Computed values

formula  symmetry  theory  result  experimental value
rhombohedral KMgBe3F9  R3  G0W0 with spin-orbit coupling  theoretical band-gap energy 12.81 eV  -
monoclinic Nb5Pt6Sn6  Cm  PBE  theoretical band-gap energy 0.00 eV  -
Nb3SBr7  P3m1  HSE06+D3  theoretical minimum direct energy gap 1.62 eV; mass density 5.50 g cm⁻³; decomposition energy (negative if stable) -49 meV/atom  -
thoreaulite (SnTa2O6)  -  r²SCAN  relative Sn(s) contribution to the VB-edge states 45 %  -
Cs2ZrTe3  Cmcm  HSEsol  heat of formation -1.21 eV/atom  -
half-Heusler ErPdSb  -  PBE  heat of formation -1.11 eV/atom  -
manganese nickel nitride antiperovskite  -  r²SCAN  average volume per atom 11.7 A^3/atom  volume 11.74 Å³/atom (diffraction)
tetragonal Co2BeAl2  I4/mmm  PBE  heat of formation -0.34 eV/atom  -
tetragonal Sc2BC2  I4/mmm  r²SCAN  mass density 3.50 g cm⁻³; decomposition energy (negative if stable) -27 meV/atom; density of states at the Fermi level 0.35 per eV per atom  -
BiBeO2Cl  C2221  r2SCAN+rVV10  average volume per atom 13.9 A^3/atom  -
monoclinic CsSn2Se5  C2  r2SCAN+rVV10  magnetization M 0.00 Bohr magnetons per atom  -
fluorite uranium dioxide  -  r²SCAN  theoretical band-gap energy 0.41 eV  band gap 2.3 eV